1. CrVTiN3 (P3m1): DFT-LDA (remark: not the ground state) theoretical Eg 0.00 eV
2. monoclinic WOCl2 (C2/m, No. 12), at 6 GPa: rev-vdW-DF2 theoretical Eg 0.00 eV
3. orthorhombic MgZn3Se2Te2 (Pmm2, No. 25): GGA-PBEsol effective mass of electrons 0.10 m₀
4. rhombohedral Pb4CdS2Se3 (R3m, No. 160): GGA-PBEsol harmonic mean of the directional hole effective masses 0.207 m₀
5. trigonal PbMg2SeTe2 (P3m1, No. 156): HSE theoretical Eg^dir 2.232 eV
6. monoclinic Pd6MnNiS8 (P2/m, No. 10): HSE magnetic moment per atom 0.30 μB per atom
7. tetragonal MnFe3Te4 (P-42m, No. 111): GGA-PBEsol atomic volume 22.7 A^3/atom
8. orthorhombic Sr2Au3Ag4 (Fmmm, No. 69), +1.5% uniaxial strain along [001]: HSE DOS near EF (about ±0.2 eV) 0.301 states/eV per atom, strain-induced change in total energy 1.181 meV/atom, uniaxial stress σ (positive in tension) 1.045 GPa
9. monoclinic Ge2Sn3C3 (Pm, No. 6), +1.5% uniaxial strain along [100], other dimensions held: TASK DOS near EF (about ±0.2 eV) 0.033 states/eV per atom
10. trigonal ScTi2N3 (P-3m1, No. 164), on the lattice of ScHf2N3: AM05 DOS near EF (about ±0.2 eV) 0.386 states/eV per atom
11. monoclinic HfZrSn2S8 (C2/m, No. 12), -2.4% biaxial strain in the (001) plane: HSE06@PBE theoretical Eg^dir 1.103 eV
12. Cs2NpBr6 (Fm-3m): LDA+U (remark: doubtful) theoretical Eg 0.00 eV
13. cubic Y2BiSe (Fd-3m, No. 227): GGA-PBEsol DOS near EF (about ±0.4 eV) 0.383 states/eV per atom
14. rhombohedral Ba2LaRuO6 (R-3, No. 148), +1.6% uniaxial strain along [1-100], other dimensions held: vdW-DF2 highest spin magnetic moment among all atomic sites 1.911 Bohr magnetons; vs measured: unstrained Ba2LaRuO6 (P-1): ordered moment = 1.96 μB (powder, for Ru, neutron diffraction)
15. CuAl2-type FeSn2, +4.5% shear strain between [100] and [001]: HSE theoretical Eg 0.00 eV
16. Co5Cu2Al7 (Cmmm): r²SCAN DOS near EF (about ±0.4 eV) 0.344 states/eV per atom, spin polarisation near the Fermi level 3.66 %, highest spin magnetic moment among all atomic sites 0.822 Bohr magnetons